When cubic Pt (Fm-3m, cubic) is calculated with revPBE, the elastic stiffness coefficient c33 is 290 GPa, the elastic stiffness coefficient c44 is 53.9 GPa and the elastic stiffness coefficient c66 is 53.9 GPa. As measured, Pt (Fm-3m) has a C44 of 73.4 GPa (single crystal, 300 K, inelastic X-ray scattering).

When orthorhombic I is calculated with MS2, the lattice parameter a is 7.941 Å, the b lattice parameter is 4.560 Å and the cell length c is 9.906 Å. As measured, I (Cmce) has a = 7.258, b = 4.783, c = 9.824 Å (293 K, selected crystallographic value, on the paper's own axes).